First-principles data

| Compound | Space group | Case | Theory | Remark | Result | experimental value |
|---|---|---|---|---|---|---|
| monoclinic Cd5Hg2Te7 | Cm | neutral V_Hg (site 1 of 2), 42-atom cell, from the pure elements | vdW-DF-cx | doubtful: it includes the strain energy of another functional's geometry | ΔE_f 1.63 eV | - |
| tetragonal CaCoNiGe2 | I-4m2 | - | HSE06 | - | net magnetic moment μ 0.30 μ_B/atom | - |
| rhombohedral Nb3Mo3AgAl | R3 | neutral Nb_Mo, 32-atom cell, from the pure elements | HSE06 | doubtful: it includes the strain energy of another functional's geometry | ΔE_f -0.10 eV | - |
| tetragonal TiAlN2 | I-42d | neutral Ti_Al, 32-atom cell | TPSS | - | N(E) within ~0.4 eV of E_F 0.437 states/eV per atom | - |
| orthorhombic BaMgTe2O7 | Ama2 | As_O (site 1 of 5), 1 in 28 | evGW0@r2SCAN | - | theoretical largest spacing between adjacent energy levels near the Fermi level 2.246 eV; theoretical energy gap between occupied and unoccupied states 2.246 eV | - |
| NbMo4SSe9 | - | two-dimensional structure | MGGAC | - | N(E) within ~0.4 eV of E_F 0.373 states/eV per atom | - |
| hexagonal VCo7 | P-6m2 | neutral v_Co (site 1 of 3), 24-atom cell | SOGGA | doubtful | N(E) within ~0.4 eV of E_F 1.131 states/eV per atom; spin polarisation of the electronic states near the Fermi level -46.61 %; total magnetization of the cell 23 μ_B; largest atomic spin magnetic moment 1.582 μ_B | - |
| Heusler VNi2Al | - | Cu_Ni, 1 in 16 | r2SCAN | - | N(E) within ~0.4 eV of E_F 0.889 states/eV per atom | - |
| monoclinic Sr2SnS3 | C2/c | (001) face, 11.9 Å film | HSE06 | - | electron affinity (EA) 1.31 eV | - |
| hexagonal Mg2La | P6_3/mmc | Al_Mg (site 1 of 2), 1 in 24 | r2SCAN-L | doubtful: it includes the strain energy of another functional's geometry | substitution energy E_sub -0.41 eV | - |
| tetragonal Co2Ni3 | I4/mmm | - | SevenNet-l3i5 (machine-learned potential) | - | softest optical mode frequency at q = 0 (negative if unstable) 131.5 cm⁻¹ | - |
| orthorhombic barium indate | Ima2 | Al_In (4-fold site), 1 in 8 | PET-OMat-S+D3(BJ) (machine-learned potential) | - | substitution energy E_sub -3.75 eV | - |
| MoWRh6Al4 | I4/mmm | - | PBEsol | - | formation energy per atom -0.76 eV atom⁻¹ | - |
| monoclinic Tl2RuCl2Br4 | C2/m | (001) face, 11.7 Å film | HSE06 | - | net magnetic moment μ 0.22 μ_B/atom | - |
| rhombohedral MgSc2GeO6 | R3 | - | GW (G₀W₀@r2SCAN) | - | theoretical largest spacing between adjacent energy levels near the Fermi level 6.869 eV; theoretical energy gap between occupied and unoccupied states 6.869 eV | - |
| cubic Ba2NiSbO6 | Fm-3m | - | PBEsol | - | bulk modulus B_0 152 GPa | - |
| orthorhombic AgCNS | Pnnm | In substituting for Ag, 1 in 8 | GW (G₀W₀@r2SCAN) | - | theoretical largest spacing between adjacent energy levels near the Fermi level 4.050 eV; theoretical energy gap between occupied and unoccupied states 4.050 eV | AgCNS (C2/c): band gap = 3.4 eV (powder, nanostructure, diffuse reflectance) |
| orthorhombic Hf6MnVN2 | Amm2 | - | LDA | - | net magnetic moment μ 0.30 μ_B/atom | - |
| monoclinic Cs2Rb4Au6SbAs3 | Pm | - | N12 | - | atomic volume 31.7 A^3/atom | - |
| MgNi4P2 | R-3m | (10-11) surface, 9.7 Å film | SOGGA | doubtful: it includes the strain energy of another functional's geometry | γ_surf 1.81 J/m2 | - |
| orthorhombic TaV2Pt | Ama2 | - | MACE-MPA-0 (machine-learned potential) | - | Hill shear modulus 95.74 GPa; isotropic Young's modulus in the Voigt–Reuss–Hill (VRH) scheme 251.3 GPa; highest Γ-point phonon frequency of the simulation cell 245.5 cm⁻¹; mixing energy relative to V3Pt and Ta3Pt in the Pm-3n structure 8.822 meV/atom; ν_H 0.313; v_L (polycrystal) 5.207 km s⁻¹ | - |
| KBa3Nb4O12 | P4/mmm | C substituting for O (site 3 of 3), 1 in 24 | r2SCAN | - | a 5.784 Å; c-axis lattice parameter 8.154 Å; average distance from the impurity site to the 2 nearest atoms 1.983 Å; relative change in volume per atom 0.763 % | - |
| tetragonal KHBr2 | I4/mcm | (100) face, 7.3 Å film | HSE06 | - | theoretical E_g 5.81 eV | - |
| In2Ga4As3Sb3 | P31m | Al substituting for In, 1 in 6 | r2SCAN | - | substitution energy E_sub -0.19 eV | - |
| monoclinic CsAgS3 | C2/c | - | SCAN+rVV10 | - | average electron effective mass 0.50 m_e | - |
| tetragonal AgCuHgGeS4 | I-4 | As_S, 1 in 16 | PBEsol+D3(BJ) | doubtful: it includes the strain energy of another functional's geometry | substitution energy E_sub 1.53 eV | - |
| hexagonal SrAu3Ag2 | P6/mmm | Cu_Au, 1 in 18 | BEEF-vdW | - | N(E) within ~0.4 eV of E_F 0.385 states/eV per atom | - |
| monoclinic Sc2Sb2Se3Te3 | Cm | two-dimensional structure, 2 layers | PET-OMAD-S+D3(BJ) (machine-learned potential) | - | cleaving energy 0.82 J/m2 | - |
| tetragonal Ti4MoN4 | I4/m | (100) face, 13.2 Å film | vdW-DF-cx | doubtful: it includes the strain energy of another functional's geometry | γ_surf 2.82 J/m2 | - |
| orthorhombic Pb2SSe | Fmmm | (100) face, 10.6 Å film | HSE06 | - | theoretical E_g 0.51 eV | bulk PbS0.5Se0.5 (alloy, Fm-3m): band gap = 0.33 eV (300 K) |
| Ta4N5 | I4/m | Ca substituting for Ta, 6.25% Ca | HSE06 | doubtful: the cell isn't fully relaxed | N(E) within ~0.4 eV of E_F 0.118 states/eV per atom | - |
| tetragonal Pd15CuIn4 | P4/mmm | neutral V_Pd (site 5 of 6), 40-atom cell | r2SCAN | - | N(E) within ~0.4 eV of E_F 0.718 states/eV per atom | - |